| Formula | Symmetry | Case | Method | Remark | Result | measured |
|---|---|---|---|---|---|---|
| 8H-ZnS | - | pressure: 6 GPa | DFT-LDA | - | V/N 18 Å³ per atom | ZnS (8-layer polytype, P63mc) at ambient pressure: volume = 19.71 Å³/atom (diffraction) |
| B2Se2ClF | Amm2 | - | r²SCAN+D4 | - | formation energy from the elements -1.0 eV atom⁻¹ | - |
| SnCu2Mg | P4/mmm | - | DFT (PBEsol) | - | minimum optical phonon frequency ω_min at the Γ point (imaginary modes negative) 59.06 1/cm | - |
| SnPt2Ba2SbGe4 | Amm2 | - | PET-OMAD-S (machine-learned potential) | - | bulk modulus 75 GPa | - |
| RuNi3Mn2Sc2 | Fmmm | - | DFT (r2SCAN) | without LO-TO splitting | highest phonon wavenumber at q = 0 (without LO–TO splitting) 298 1/cm | - |
| Al2PtNb | P4/mmm | +1.5% [001] uniaxial strain, lateral dimensions fixed | DFT (r2SCAN) | - | mean NN distance 2.715 Å; minimum distance from Nb to its nearest neighbors 2.894 Å; longest Nb–neighbour distance in the first coordination sphere 2.920 Å | - |
| ordered Mg0.5Zn0.5O | P-4m2 | -1.5% isotropic strain within the (001) plane | MS2 | - | strain energy per atom 1.957 meV per atom; mean in-plane stress σ∥ (positive = tensile) -1.494 GPa | - |
| TlNa2KCl4 | P2/m | - | DFT (r2SCAN) | - | me* 0.79 m_0 | - |
| In2Sn2Te5 | Cm | - | PET-OMat-S (machine-learned potential) | - | minimum optical phonon frequency ω_min at the Γ point (imaginary modes negative) -32.64 1/cm | - |
| Fe2Nb | I4/mmm | - | DFT (PBEsol) | - | net magnetization 1.2 μ_B/atom | - |
| ordered Sn0.125Ge0.75Si0.125 | I-4 | +3% isotropic strain within the (001) plane | DFT-LDA | - | strain energy per atom 14.85 meV per atom; mean in-plane stress σ∥ (positive = tensile) 3.332 GPa | - |
| GaIn5P4Sb2 | C222 | -0.5% axial strain in the [010] direction | DFT-LDA | - | V/N 27 Å³ per atom | - |
| TlFrBr2 | R-3m | - | optB86b-vdW | - | V/N 42 Å³ per atom | - |
| Y2TiNbGe2 | P-4m2 | - | hybrid DFT (HSE06) | - | V/N 21 Å³ per atom | - |
| VWS3Se | P3m1 | +1.5% isotropic strain within the (0001) plane | DFT (PBEsol) | - | net magnetization 0.1 μ_B/atom | - |
| CdPbTe2 | Pmc21 | - | DFT (r2SCAN) | - | hole effective mass (harmonic mean over directions) 0.466 m_0 | - |
| SnInAg | Ima2 | - | DFT (r2SCAN) | - | electron-phonon coupling strength λ 0.977; electron MFP at 300 K 5.066 nm | - |
| Nb2Ti2CN2 | Imm2 | - | r²SCAN+SOC | - | V/N 12 Å³ per atom | - |
| RhYLiSb | F-43m | - | DFT (PBEsol) | - | hole effective mass (harmonic mean over directions) 0.313 m_0; Voigt–Reuss–Hill shear modulus 55.88 GPa; E_Hill 142.8 GPa; elastic stiffness constant C11 161.8 GPa; elastic stiffness constant C12 79.51 GPa | - |
| Bi4Se3 | R-3m | fixed Sb4Se3 cell | r²SCAN+D3(BJ) | - | mean NN distance 2.898 Å; d_avg (Bi site to first-shell neighbours) 2.943 Å | - |
| TaPt2SeS4Te | Cm | - | rVV10 | - | V/N 22 Å³ per atom | - |
| In2C3 | C2/m | - | hybrid DFT (HSE06) | - | calculated bandgap 0.0 eV | - |
| FeB-type HfSi | Pnma | +1.12% shear strain between [010] and [100] | optPBE-vdW | - | mean density of states in a window of roughly ±0.2 eV centred on EF 0.227 states/eV per atom; strain energy per atom 0.943 meV per atom; shear stress 1.565 GPa | - |
| H4NF-III | - | - | r²SCANh | - | calculated bandgap 8.4 eV | - |
| GaMg3La4 | R-3m | -1.5% axial strain in the [1-100] direction | HSEsol | - | calculated bandgap 0.0 eV | - |
| Ru3Fe | C2/m | - | PBEsol+SOC | not the ground state | calculated bandgap 0.0 eV | - |
| TiMo2SiC4 | P3m1 | - | SevenNet-l3i5 (machine-learned potential) | doubtful: it relaxed to a cell whose proportions differ from the given one's by over 8%; without LO-TO splitting | highest phonon wavenumber at q = 0 (without LO–TO splitting) 788 1/cm | - |
| SrCaAg2 | Amm2 | - | BEEF-vdW | - | formation energy from the elements -0.3 eV atom⁻¹ | - |
| In3Na2Br5 | C2/m | - | DFT (PBEsol) | - | calculated bandgap 1.7 eV | - |
| SrInAlTeSe3 | Aem2 | - | DFT (r2SCAN) | - | highest Γ-point phonon frequency of the simulation cell 371.2 1/cm; enthalpy of mixing ΔH_mix from the P4/nbm end members SrInAlTe4 and SrInAlSe4 14.44 meV per atom | - |
| hexagonal WSi2 | P6222 | +1% biaxial strain in the (10-10) plane | hybrid DFT (HSE06) | - | calculated bandgap 0.4 eV | WSi2 (hexagonal, P6222): band gap = 0.4 eV (film, resistivity vs temperature) |
| antiperovskite Sr3SnO | Pm-3m | +2.4% biaxial strain in the (001) plane | DFT (PBEsol) | - | strain energy per atom 9.601 meV per atom; mean in-plane stress σ∥ (positive = tensile) 2.313 GPa | - |